Calculated properties

| Crystal | Symmetry | Case | Functional | Remark | Calculated E_gap [eV] | expt. |
|---|---|---|---|---|---|---|
| Zr4CoAu | I422 | (100) face, film 6.7 angstroms in thickness | DFT-PBE | - | 0.0 | - |
| ordered CrP0.5As0.5 | Pmn2_1 | (100) face, film 4.7 angstroms in thickness | DFT-PBE | doubtful | 0.0 | - |
| TiSnO4 | I-4m2 | - | hybrid DFT (HSE06) | - | 3.9 | - |
| RhAuPb4 | I422 | (100) surface, 10.7 Å film | DFT (LDA) | - | 0.0 | - |
| ZrSnS4 | P2/m | free-standing 2D crystal, 1L | DFT (LDA) | - | 0.2 | - |
| GaS | - | free-standing 2D crystal | RPBE | - | 2.6 | - |
| CsCl-type LiAg | - | (110) face, film 6.7 angstroms in thickness | DFT-PBE | - | 0.0 | - |
| TaSSe | P6_3mc | free-standing 2D crystal, 1L | vdW-DF-C09 | - | 0.0 | bulk TaSSe (1T, P-3m1): band gap 0 eV (a metal, no gap) |
| CsI | - | (001) thin film, ~8 Å thick | DFT-PBEsol | - | 4.0 | - |
| SiGe5C6 | P31m | (10-10) face, film 9.5 angstroms in thickness | rVV10 | - | 0.4 | - |
| NaSi2N3 | Cmc2_1 | - | GW (G0W0 from PBE) | - | 6.1 | - |
| ordered In0.5Ga0.25Al0.25P | Cm | (010) face, film 8.0 angstroms in thickness | HSE06@PBE | - | 2.4 | bulk In0.5Ga0.25Al0.25P (alloy, F-43m): band gap 2.25 eV (disordered alloy, at direct-indirect crossover composition) |
| AgAlSSe | Cc | (010) surface, 12.2 Å film | DFT-PBE | - | 1.7 | - |
| LiAgBa2F6 | Fm-3m | - | PW91 | - | 2.6 | - |
| ZnSiN2 | P3m1 | - | HSE06@PBE | - | 2.0 | - |
| Mg5CdO6 | C2/m | - | DFT-PBE | - | 2.8 | - |
| gamma-InSe | - | free-standing 2D crystal, 3-layer stack | PBE+D3(BJ) | - | 0.8 | InSe (gamma, layered, R3m): optical gap 1.69 eV (few layers, 3 layers, 300 K, photoluminescence) |
| AlCl3 | C2/m | - | PBE+D3(BJ) | - | 5.1 | - |
| Sc2O3 | R3m | (11-20) face, film 10.2 angstroms in thickness | PW91 | - | 4.1 | bulk Sc2O3 (Ia-3): band gap 5.9 eV (single crystal) |
| ordered LiGa0.5Al0.5O2 | C222_1 | - | hybrid DFT (HSE06) | - | 5.6 | - |
| LiGaSe2 | - | (11-20) thin film, film thickness ~8 Å, plane indexed on the ordered lattice, Te replacing the outermost Se atoms | DFT-PBE | - | 1.2 | - |
| Bi2AsSb3Se4Te5 | - | free-standing 2D crystal | DFT-PBE | - | 0.5 | - |
| CdSb-type ZnAs | - | (001) face, film 11.5 angstroms in thickness | HSE06@PBE | - | 1.2 | bulk ZnAs (Pbca): band gap 0.9 eV (diffuse reflectance) |
| MnCoFe4O8 | F-43m | - | LDA (VWN) | - | 0.0 | - |